Simulation summary

GGA-PBEsol gives NiPt [No. 166] (treated as non-magnetic) a V/N of 13.0 Å³/atom.

DFT-LDA gives MoTi3Nb2N6 [No. 123] a calculated VBM–CBM gap of 0.00 eV.

PET-MAD-S 1.6 (machine-learned potential) gives PtNiGeSi [No. 11] (ε_[010] = -1.5%, uniaxial) a strain energy of 1.031 meV/atom and a uniaxial stress σ (positive in tension) of -1.568 GPa.

HSE06@PBE gives zinc-blende BP [F-43m] a calculated minimum direct band gap of 4.306 eV. In experiments on BP (F-43m), the smallest direct gap is 4.25 eV (film, photo- and electroreflectance).

PET-MAD-S 1.6 (machine-learned potential) gives TiPdSi2 [No. 31] (ε_[100] = +1%, uniaxial) a V/N of 14.3 Å³/atom.

PET-OMat-S (machine-learned potential) gives FeNiB2 [No. 119] (+1.2% isotropic strain within the (100) plane) a V/N of 8.1 Å³/atom.

HSE06@PBE predicts that HfGeSi2O8 [I-4m2] has a calculated minimum direct band gap of 3.268 eV.

MACE-MPA-0 (machine-learned potential) predicts that HfVO4 [P21] (remark: doubtful) has a V/N of 11.5 Å³/atom.

PET-OMAD-S+D3(BJ) (machine-learned potential) predicts that AlB7N8 [Amm2] has a heat of formation of -1.17 eV atom⁻¹.

r2SCAN meta-GGA predicts that Bi2STe2 [No. 160] has a calculated minimum direct band gap of 0.808 eV. Experimentally, Bi2STe2 (R-3m) has a band gap of 0.22 eV (polycrystal, from the Seebeck coefficient against temperature).

MACE-MPA-0 (machine-learned potential) predicts that GaSb [Fm-3m] (remark: doubtful: it includes the strain energy of another functional's geometry) has a ΔE relative to P4/nmm of -92.59 meV/atom.

GGA-PBEsol predicts that SrTiO3 [No. 160] (using the BaTiO3 cell parameters) has a static ε_r of 74.7. Experimentally, unstrained SrTiO3 (cubic, Pm-3m) has a static permittivity of 300.

MACE-MPA-0 (machine-learned potential) predicts that Sr2ScNbO6 [No. 123] has a Hill shear modulus of 84.19 GPa, a VRH Young's modulus of 212.1 GPa, an elastic stiffness constant C11 of 305.9 GPa, an elastic stiffness constant C12 of 74.44 GPa, an elastic stiffness constant C13 of 74.51 GPa and an elastic stiffness constant C33 of 268.0 GPa.

GGA-PBEsol predicts that a sheet of W2SSe3 (remark: doubtful) has an E_vac − E_CBM of 3.43 eV.

PET-MAD-S 1.6 (machine-learned potential) gives cubic CsPbBr3 [Pm-3m] (+1.5% biaxial strain in the (001) plane, other dimensions held) a strain energy of 2.990 meV/atom and a ⟨σ_∥⟩ (tension positive) of 0.739 GPa.

r2SCAN meta-GGA predicts that ordered Ta0.5Nb0.5N [No. 51] has a mean density of states in a window of roughly ±0.4 eV centred on E_F of 0.159 states/eV per atom.

DFT-LDA gives MgRuSb2 [No. 160] a V/N of 23.7 Å³/atom.

DFT-LDA gives rhombohedral Al4C3 [No. 166] (+1.5% isotropic strain within the (0001) plane) a hole conductivity effective mass (directional harmonic mean) of 0.794 m0, a strain energy of 6.783 meV/atom and a ⟨σ_∥⟩ (tension positive) of 6.362 GPa.

GGA-PBE predicts that TaMoTe4 [P-6m2] (remark: doubtful: it includes the strain energy of another functional's geometry) has a heat of formation of -0.26 eV atom⁻¹.

PBE+D3(BJ) predicts that 21R-SiC (ε_[0001] = +1.5%, uniaxial) has a CBM effective mass of 0.52 m0. In the lab, unstrained SiC (phase not stated) shows an electron mass of 0.6 m_e (mean value).

GW (G0W0 from PBE) gives NaBr [Fm-3m] (on the lattice of NaCl) a calculated minimum direct band gap of 7.266 eV. Measurements on unstrained NaBr (rock salt, Fm-3m) find a band gap of 7.1 eV (mostly low-temperature values).

GGA-PBEsol predicts that SnGeSi2O8 [No. 65] (under an applied pressure of 5 GPa) has a longest O bond length in the first coordination shell of 2.195 Å and a relative change in volume ΔV/V_0 of -1.914 %.

DFT-LDA gives InGaNAs [No. 160] (+2% (11-20) biaxial strain, out-of-plane dimension fixed) a calculated VBM–CBM gap of 0.00 eV.

EAM (force field) gives CoPdNi2 [No. 119] an incompressibility of 160 GPa.

PBE0@PBE predicts that a two-dimensional crystal of Bi3SbSe2Te4 (in-plane ε_xx = ε_yy = -0.75%) has a calculated VBM–CBM gap of 2.06 eV.

MACE-MPA-0 (machine-learned potential) predicts that SnSi2Ge3 [Cm] (Imm2 order) has a ΔE vs. Cc order of -1.094 meV/atom.

PET-OMat-S+D3(BJ) (machine-learned potential) gives NaCl-type ZnS a total energy with respect to the P63mc structure (form 1) of 250.8 meV/atom.

GGA-PBE gives ordered Si0.5Sn0.5 [No. 164] an average v_F of 4.405 10⁵ m/s.

MACE-MPA-0 (machine-learned potential) gives berlinite-type GaPO4 a V/N of 13.8 Å³/atom. Measurements on it find a volume of 12.60 Å³/atom (173 K, diffraction).

EAM (force field) gives TiAgAl2 [P4/mmm] (at 6 GPa) (remark: doubtful: it relaxed to a cell whose proportions differ from the given one's by over 8%) a V/N of 16.2 Å³/atom.

rev-vdW-DF2 predicts that Ge2BiSb3Te8 [No. 6] (+0.75% isotropic strain within the (001) plane) has a strain energy of 0.733 meV/atom and a ⟨σ_∥⟩ (tension positive) of 0.514 GPa.

PBE+U gives CaFe3Ru4O12 [No. 204] a calculated band gap on the k-point mesh, which may exceed the true gap (0 if below 0.1 eV) of 0.00 eV.